Computed values

Compound, Symmetry, System, experimental value, Theory, Remark, Result
orthorhombic LiO2, Pbca, "(001) slab, thickness t = 11.0 Å", -, DFT-PBEsol, -, electron affinity 4.47 eV
orthorhombic Fe3B, Pnma, "(010) slab, thickness t = 16.3 Å", -, DFT-PBEsol, -, total magnetic moment per atom 1.39 μB per atom
corundum-type V2O3, R-3c, -, "formation enthalpy = -1219 kJ/mol, or -2.526 eV/atom (298 K, Kubaschewski thermochemical tables)", vdW-DF, doubtful: it includes the strain energy of another functional's geometry, E_f -2.48 eV atom⁻¹
monoclinic Sn5PbSe8, C2/m, -, -, DFT (LDA), doubtful: it includes the strain energy of another functional's geometry, E_f -0.30 eV atom⁻¹
LiNbO3-type MgTiO3, R3c, "(11-20) surface, 10.1 Å film", -, rigid-ion Morse (force field), -, surface energy per unit area 1.84 J/m^2
rhombohedral La4Te3S, R-3m, "(11-20) slab, thickness t = 8.7 Å", -, DFT (r2SCAN), -, average nearest-neighbor distance ⟨dNN⟩ 3.057 Å; vertical distance between the film's topmost and bottommost nuclei 7.226 Å; closest atom–atom distance 2.811 Å
cubic Mo3Zn2N, P4132, "(001) slab, thickness t = 8.4 Å", -, DFT-PBEsol, -, workfunction 4.39 eV
cubic Ti6CSb2, Fm-3m, "(101) slab, thickness t = 4.8 Å", -, DFT (r2SCAN), -, electronic density of states near the Fermi level (within about 0.2 eV) 1.132 states/eV per atom